rhombohedral lithium aluminum disulfide (LiAlS₂) (space group #166) by r²SCAN+rVV10 => formation energy from the elements -1.42 eV atom⁻¹
trigonal LiCdGaF₆ (space group #163) by r2SCAN => volume per atom 11.8 Å3/atom
orthorhombic Rb₂AgCl₃ (space group #62) by HSEsol => net spin moment 0.00 μ_B/atom
rhombohedral Ti₈C₅ (space group #166) by r2SCAN => ρ 4.58 g cm⁻³, energy above the convex hull of competing phases 21 meV/atom, atomization energy per atom 6.66 eV atom⁻¹, electronic density of states at the Fermi level N(E_F) 0.34 per eV per atom
orthorhombic Sr₄N₂Se (space group #63) by r2SCAN => volume per atom 24.1 Å3/atom
BaHgBr2 (space group Fm-3m) by r²SCAN+rVV10 => ρ 6.61 g cm⁻³, energy above the convex hull of competing phases 135 meV/atom, atomization energy per atom 3.27 eV atom⁻¹
defect chalcopyrite CdAl2Se4 (space group I-4) by G0W0@r²SCAN => minimum direct G0W0 band gap (r2SCAN starting point) 3.71 eV, energy of the minimum direct gap above E_g in r²SCAN-based G₀W₀ 0.00 eV; vs observed: band gap 3.08 eV (13 K, optical energy gap)
K4Li3As7Te7O42 (space group P312) by r²SCAN+rVV10 => net spin moment 0.00 μ_B/atom
tetragonal CuMnF₄ (space group #140) by r2SCAN => ρ 4.82 g cm⁻³, energy above the convex hull of competing phases 11 meV/atom, atomization energy per atom 4.14 eV atom⁻¹
orthorhombic europium(II) carbodiimide (EuCN₂) (space group #62) by r²SCAN+rVV10 => formation energy from the elements -0.97 eV atom⁻¹
monoclinic MnFeIn₂O₆ (space group #7) by r2SCAN => maximal altermagnetic spin-splitting energy 0.22 eV, average AM spin splitting 0.065 eV, energy of the lowest non-altermagnetic order relative to the lowest altermagnetic order 10.6 meV per magnetic atom
Tl3SeF (space group P21/m) by r2SCAN => ρ 8.25 g cm⁻³, energy above the convex hull of competing phases 28 meV/atom, atomization energy per atom 2.93 eV atom⁻¹
rhombohedral Cs₃MoO₃ (space group #148) by r2SCAN => formation energy from the elements -1.68 eV atom⁻¹
rhombohedral CaBe₄CN₂ (space group #166) by HSE06 => calculated smallest direct gap 3.28 eV
D8m Cr₅Si₃ by PBE => formation energy from the elements -0.30 eV atom⁻¹; vs observed: formation enthalpy -270 kJ/mol
Au2In (space group Pnma) by r2SCAN => volume per atom 19.5 Å3/atom
Li2Mg3Zn2P4 (space group P-42m) by r²SCANh => volume per atom 18.5 Å3/atom
(CNCl)2(C2Cl4) (space group P-1) by r²SCAN+rVV10 => net spin moment 0.00 μ_B/atom
CsLiS (space group Cmce) by r²SCAN+rVV10 => ρ 3.40 g cm⁻³, energy above the convex hull of competing phases 13 meV/atom, atomization energy per atom 3.23 eV atom⁻¹
tetragonal Bi₃O₄Br (space group #123) by r2SCAN => r2SCAN electronic dielectric constant 6.05
rhombohedral Ag₂Sr₈Se₉ (space group #166) by PBE => ρ 4.80 g cm⁻³, energy above the convex hull of competing phases -3 meV/atom, atomization energy per atom 3.94 eV atom⁻¹
ScCrC2 (space group Pmmn) by PBE => formation energy from the elements -0.32 eV atom⁻¹
orthorhombic Ba₂Ni₂GeP (space group #62) by r²SCAN+rVV10 => net spin moment 0.00 μ_B/atom
Ni4CdIn (space group F-43m) by r2SCAN => formation energy from the elements 0.02 eV atom⁻¹